{"formula": "CrSBr(001) deposited on tetragonal BaTiO3(110)", "xc": "r²SCAN+rVV10 with HSE06 band edges", "valence offset (film less substrate) [eV]": 0.00482, "conduction offset (film less substrate) [eV]": -1.55}
{"formula": "monolayer MoSi2N4 on Zn(10-10)", "xc": "r²SCAN+rVV10", "change of vacuum level on adding the sheet [eV]": -0.331}
{"formula": "In(110) covered by Pt(111)", "xc": "r²SCAN+rVV10", "work of separation [J/m²]": 3.16, "shortest distance across [Å]": 2.63, "contact potential [eV]": 1.72}
{"formula": "Ga0.5In0.5P/In0.125Al0.3125Ga0.5625As0.625P0.375 heterojunction grown on GaAs(001)", "xc": "HSE06+SOC", "electron barrier from the first layer into the second [eV]": 0.174, "hole barrier from the first layer into the second [eV]": -0.181, "computed first layer's gap [eV]": 1.94, "computed second layer's gap [eV]": 1.93}
{"formula": "c-BN(110) covered by Sr2PdO3(001)", "xc": "r²SCAN+rVV10", "work of separation [J/m²]": 0.817, "shortest distance across [Å]": 2.59, "interface dipole [eV]": -1.69}
{"formula": "BaCO3(001) covered by monoclinic MoO2(10-1), coincidence cell 2", "xc": "r²SCAN+rVV10", "shortest distance across [Å]": 2.86, "interface dipole [eV]": 1.82}
{"formula": "Si(110) covered by Ba3P2O8(0001)", "xc": "r²SCAN+rVV10", "work of separation [J/m²]": 0.238, "shortest distance across [Å]": 3.40, "interface dipole [eV]": -0.943}
{"formula": "Fm-3m Ag(100) on Pmmn Cu3Sn(001)", "xc": "r²SCAN+rVV10", "work of separation [J/m²]": 1.82, "shortest distance across [Å]": 2.55, "contact potential [eV]": -0.305}
{"formula": "a-SiO2/a-HfO2 (oxide layer: 75% Ge + 25% Cs)", "xc": "r2SCAN meta-GGA", "remark": "a learned potential made the glass", "added thickness [Å]": 3.03, "energy per cation from its crystalline oxide [eV]": -0.421}
{"formula": "BaTe(100) covered by MoP(10-10)", "xc": "r²SCAN+rVV10", "remark": "this method failed a lab check: work of separation", "work of separation [J/m²]": 0.724}
{"formula": "Ga0.1875In0.8125As/In0.6875Al0.1875Ga0.125As0.5P0.5 heterojunction grown on InP(001)", "xc": "HSE06+SOC", "electron barrier from the first layer into the second [eV]": 0.461, "hole barrier from the first layer into the second [eV]": 0.374, "computed first layer's gap [eV]": 0.421, "computed second layer's gap [eV]": 1.26}
{"formula": "Ca(OH)2/W0.25Mo0.75S2 vdW heterojunction", "xc": "r²SCAN+rVV10 with HSE06 band edges", "electron barrier from the lower sheet into the upper [eV]": 3.08}
{"formula": "Mo2N", "sg": "I41/amd", "xc": "r2SCAN meta-GGA", "volume [Å³ per atom]": 12.0, "measured": "volume = 11.76 Å³/atom (diffraction)"}
{"formula": "GeS(100) covered by LaSe(100)", "xc": "r²SCAN+rVV10", "shortest distance across [Å]": 2.88, "interface dipole [eV]": -1.40}
{"formula": "R-3m Bi2Te2Se(0001) on R-3m GeSb2Te4(0001)", "xc": "r²SCAN+rVV10 with HSE06 band edges", "valence offset (film less substrate) [eV]": -0.696, "conduction offset (film less substrate) [eV]": -0.627}
{"formula": "Nb(110)/Al5C3N(0001)", "xc": "r²SCAN+rVV10 with HSE06 band edges", "remark": "this method failed a lab check: a barrier's change between two metals on one substrate", "electron barrier [eV]": 0.691, "hole barrier [eV]": 1.61}
{"formula": "Ru(0001)/InGaZnO4(11-20)", "xc": "r²SCAN+rVV10 with HSE06 band edges", "remark": "this method failed a lab check: a barrier's change between two metals on one substrate", "electron barrier [eV]": 0.162, "hole barrier [eV]": 2.82}
{"formula": "R-3m AgScO2(0001) on P63/mmc WSe2(0001)", "xc": "r²SCAN+rVV10", "work of separation [J/m²]": 0.849, "shortest distance across [Å]": 2.47, "interface dipole [eV]": -0.00279}
{"formula": "cubic CdS(110) covered by LiZnN(110)", "xc": "r²SCAN+rVV10", "work of separation [J/m²]": 0.976, "shortest distance across [Å]": 2.25, "interface dipole [eV]": -1.55}
{"formula": "Co2B(110)/HfS2(0001)", "xc": "r²SCAN+rVV10 with HSE06 band edges", "remark": "this method failed a lab check: a barrier's change between two metals on one substrate", "electron barrier [eV]": 0.265, "hole barrier [eV]": 1.58}
{"formula": "La2O2Te(103) deposited on ScNiSb(110), coincidence cell 2", "xc": "r²SCAN+rVV10 with HSE06 band edges", "valence offset (film less substrate) [eV]": -1.10, "conduction offset (film less substrate) [eV]": 1.16}
{"formula": "CrGeTe3(0001) deposited on CaZn2P2(0001)", "xc": "r²SCAN+rVV10 with HSE06 band edges", "valence offset (film less substrate) [eV]": -0.351, "conduction offset (film less substrate) [eV]": -1.19}
{"formula": "Cu3Al(001) covered by HfC(100)", "xc": "r²SCAN+rVV10", "work of separation [J/m²]": 2.43, "shortest distance across [Å]": 1.98, "contact potential [eV]": -0.355}
{"formula": "LaNbO4(110) deposited on YOF(0001)", "xc": "r²SCAN+rVV10 with HSE06 band edges", "valence offset (film less substrate) [eV]": 0.989, "conduction offset (film less substrate) [eV]": -0.409}
{"formula": "Fm-3m Ag(100) on Fd-3m CoAl2O4(100)", "xc": "r²SCAN+rVV10", "shortest distance across [Å]": 2.28, "interface dipole [eV]": -1.37}
{"formula": "Fm-3m BaF2(111) on R-3m RbPrSe2(0001)", "xc": "r²SCAN+rVV10", "work of separation [J/m²]": 0.269, "shortest distance across [Å]": 2.97, "interface dipole [eV]": 1.10}
{"formula": "Te2O5(100) deposited on YCuS2(001)", "xc": "r²SCAN+rVV10 with HSE06 band edges", "valence offset (film less substrate) [eV]": -2.10, "conduction offset (film less substrate) [eV]": -1.42}
{"formula": "Ge/GaP0.625As0.375 heterojunction grown on GaAs(110)", "xc": "HSE06+SOC", "hole barrier from the first layer into the second [eV]": 0.757, "computed first layer's gap [eV]": 0.711, "computed second layer's gap [eV]": 1.69}
{"formula": "Fm-3m LiCl(100) on Fd-3m Ge(100)", "xc": "r²SCAN+rVV10", "work of separation [J/m²]": 0.226, "shortest distance across [Å]": 2.85, "interface dipole [eV]": -0.252}
{"formula": "GaAs(111)A covered by La2O2Se(0001), coincidence cell 2", "xc": "r²SCAN+rVV10", "work of separation [J/m²]": 1.19, "shortest distance across [Å]": 2.02, "interface dipole [eV]": -1.56}
{"formula": "tetragonal ZrO2(001) covered by FeNi3(100)", "xc": "r²SCAN+rVV10", "shortest distance across [Å]": 1.97, "interface dipole [eV]": 0.259}
{"formula": "Fe/CdS(0001)", "xc": "r²SCAN with HSE06 band edges", "remark": "this method failed a lab check: a barrier's change between two contacts on one III–V crystal; this method failed a lab check: a barrier's change between two nitrides or other such compounds on Si or Ge", "electron barrier [eV]": 0.177, "hole barrier [eV]": 1.99}